First-principles data

At the DFT (r2SCAN) level, an isolated sheet of GaSe (gallium selenide) shows a calculated band gap of 2.49 eV.

At the MS2 level, TaHf2C3 [P-3m1] shows a density of states within about 0.2 eV of the Fermi level of 0.219 states/eV per atom.

According to DFT-PBE, orthorhombic tridymite (silica) [No. 20] (-2% biaxial strain in the (001) plane) has an energy relative to the unstrained cell of 2.610 meV/atom and a mean in-plane stress, positive in tension of -1.367 GPa.

According to DFT (r2SCAN), an isolated sheet of CoO₂ (cobalt dioxide) (+1.6% uniaxial strain in its plane, at right angles to a shortest lattice vector) has a net magnetic moment of 0.33 μB/atom.

At the DFT-PBE level, monoclinic chromium iron aluminum antimonide (CrFeAlSb) [No. 4] (+1% uniaxial strain along [001]) shows a largest spin moment on one atom of 2.145 μB, an energy relative to the unstrained cell of 0.684 meV/atom and a uniaxial stress, positive in tension of 1.407 GPa.

At the DFT-PBEsol level, VHf2TaO8 [Cmm2] shows a formation energy of -3.12 eV/atom.

According to DFT-PBEsol, hexagonal vanadium niobium carbide (VNbC₂) [No. 187] (on the lattice of TaNbC2) has a resistivity times mean free path, ρλ (in the basal plane) of 11.42 10⁻¹⁶ Ω m² and a resistivity times mean free path, ρλ (along c) of 6.087 10⁻¹⁶ Ω m².

At the rSCAN level, cubic GaBi (gallium bismuthide) [No. 216] (on the lattice of GaSb) shows a calculated band gap of 0.00 eV.

At the GW (G0W0@PBE) level, cubic TiSiO₄ (titanium orthosilicate) [No. 216] (at 1.5 GPa) shows a calculated band gap of 7.18 eV.

At the DFT-PBE level, triclinic intermetallic MnRh₂In₅ [No. 2] shows a largest spin moment on one atom of 3.460 μB.

At the DFT (r2SCAN) level, HfV3S4O4 [Cmmm] shows a net magnetic moment of 0.27 μB/atom.

According to MACE-MPA-0 (machine-learned potential), cubic intermetallic Mo₆IrPt [No. 200] has a shear modulus (Hill average) of 73.26 GPa, a Young's modulus (Hill average) of 203.0 GPa, an elastic constant C11 of 441.5 GPa, an elastic constant C12 of 221.3 GPa, an elastic constant C44 of 55.47 GPa and a Poisson's ratio (Hill average) of 0.385.

According to GFN1-xTB (tight binding), hexagonal intermetallic Ir₁₁Ni [No. 187] (+1.2% uniaxial strain along [1-100]) has a volume of 15.2 Å³/atom.

At the PBE+D4 level, monoclinic Al₄AsBa₂P₃ [No. 4] shows a hole mass (harmonic mean over directions) of 0.610 m_e.

At the DFT-PBEsol level, tetragonal intermetallic Fe₂Co [No. 139] (remark: not the ground state) shows a formation energy of 0.09 eV/atom.

According to AM05, δ-MoN [P63mc] has a density of states within about 0.4 eV of the Fermi level of 0.389 states/eV per atom.

According to AM05, ZrIr4Ag [F-43m] has a density of states within about 0.2 eV of the Fermi level of 1.106 states/eV per atom.

According to GW (G0W0@PBEsol), trigonal ordered ZnSe₀.₅Te₀.₅ [No. 156] has a calculated band gap of 1.15 eV. Measurements on ZnSe0.5Te0.5 (alloy, F-43m) find a band gap of 2.3 eV.

At the DFT (r2SCAN) level, o-B₃Ni₄ (-2% biaxial strain in the (001) plane) shows a density of states within about 0.4 eV of the Fermi level of 0.321 states/eV per atom, an energy relative to the unstrained cell of 9.284 meV/atom and a mean in-plane stress, positive in tension of -9.182 GPa.

At the MACE-MPA-0 (machine-learned potential) level, TaSbS5 [I4mm] shows a lowest optical phonon at the zone centre (negative if imaginary) of -74.88 cm⁻¹.

At the DFT-PBEsol level, Sr2MoReO6 [Fm-3m] shows a volume of 12.2 Å³/atom.

According to DFT-PBEsol, an isolated sheet of HfPtSe₃Te has a lattice constant a of 3.724 Å, a lattice constant b of 12.26 Å, a mean distance to the nearest neighbour of 2.571 Å, a height between the outermost atoms of 3.738 Å, a shortest distance from Se to its first shell of neighbours of 2.513 Å and a longest distance from Se to its first shell of neighbours of 2.726 Å.

According to PBEsol+D3(BJ)+SOC, cubic ordered Ti₀.₅Hf₀.₅O₂ [No. 216] (+0.5% biaxial strain in the (001) plane) has an energy relative to the unstrained cell of 0.240 meV/atom and a mean in-plane stress, positive in tension of 0.279 GPa.

At the DFT-PBE level, BeZnS2 [P3m1] (-3% biaxial strain in the (0001) plane) shows a lowest optical phonon at the zone centre (negative if imaginary) of 112.9 cm⁻¹ and a mean electronic relative permittivity of 5.649.

At the PBEsol+D3(BJ) level, rhombohedral Be₃HgS₂Te₂ [No. 160] shows a volume of 20.2 Å³/atom.

According to DFT-PBE, cubic HfOS (hafnium oxysulfide) [No. 198] has a calculated band gap of 2.89 eV.

According to DFT-PBE, tetragonal lanthanum ruthenium arsenide (LaRu₂As₂) [No. 139] has a density of 8.487 g/cm³, a mean distance to the nearest neighbour of 2.617 Å, a lattice constant a of 4.205 Å, a lattice constant c of 10.87 Å and a mean distance from the As site to its 4 nearest neighbours of 2.442 Å. Experiment gives LaRu2As2 (I4/mmm) a = 4.183, c = 10.59 Å (polycrystal).

According to DFT-PBEsol, trigonal ordered MgS₀.₅Te₀.₅ [No. 156] has a formation energy of -1.06 eV/atom.

According to DFT-PBEsol, monoclinic intermetallic NiPtAg₆Cu₈ [No. 6] (-2.4% biaxial strain in the (010) plane) has a longest distance from Pt to its first shell of neighbours of 2.783 Å and a strain normal to the (010) plane of 2.847 %.

At the PW91 level, rhombohedral intermetallic W₂Fe₄ZnSn [No. 166] (no spin) (remark: doubtful) shows a density of states within about 0.4 eV of the Fermi level of 0.968 states/eV per atom.

According to DFT-PBEsol, monoclinic ordered Cs₀.₅Rb₁.₅Se₃ [No. 8] (-4.5% biaxial strain in the (001) plane, other dimensions held) has a hole mass (harmonic mean over directions) of 1.065 m_e, an energy relative to the unstrained cell of 20.48 meV/atom and a mean in-plane stress, positive in tension of -2.452 GPa.

According to CHGNet 0.3.0 (machine-learned potential), VO2 [I41/amd] (at 3 GPa) has a volume of 11.2 Å³/atom. Measurements on VO2 (P21/c) at ambient pressure find a volume of 9.84 Å³/atom (diffraction).